| compound | space group | case | theory | remark | result | expt. |
|---|---|---|---|---|---|---|
| strontium metaborate | No. 66 | - | GGA-PBEsol | - | bulk elastic modulus 102 GPa | - |
| BiLiSr | No. 194 | - | GGA-PBEsol | without LO-TO splitting | highest phonon wavenumber at q = 0 (without LO–TO splitting) 352 cm-1 | - |
| AlB₃Ga₂N₂Sb₄ | No. 8 | - | GGA-PBEsol | - | min. optical phonon freq. at Γ (imag. as negative) 42.26 cm-1 | - |
| LaPdSiSn₂ | No. 107 | - | GGA-PBEsol | - | average DOS within approximately ±0.2 eV of the Fermi level 0.279 states/eV per atom | - |
| HfS₂Te₂W | No. 156 | - | TM | - | calculated energy band gap 0.00 eV | - |
| half-Heusler LiZnAs | F-43m | - | DD-r2SCANH | - | calculated direct gap Eg,dir 1.611 eV | band gap = 1.51 eV (300 K, optical absorption edge) |
| NaBaSeF | P4/nmm | - | LDA | doubtful | birefringence Δn (ne − no) -0.115 | - |
| Br₄Cl₂InRbSn | No. 5 | -2.4% equibiaxial strain in (001) | vdW-DF-cx | - | calculated energy band gap 2.06 eV | - |
| 2H-SiC | P63mc | +4.5% shear strain between [1-100] and [11-20] | GGA-PBEsol | - | strain energy 12.82 meV per atom; stress in shear 8.819 GPa | - |
| BaBrF | No. 62 | - | GGA-PBEsol | - | volume per atom 30.5 Å3/atom | BaBrF (P4/nmm): volume = 25.20 Å³/atom (diffraction) |
| AsF₅Tl₂ | No. 107 | - | SCAN+rVV10 | - | CBM effective mass 0.61 m₀ | - |
| Au₃Ta₂ | No. 129 | - | GGA-PBEsol | - | average DOS within approximately ±0.2 eV of the Fermi level 0.696 states/eV per atom | - |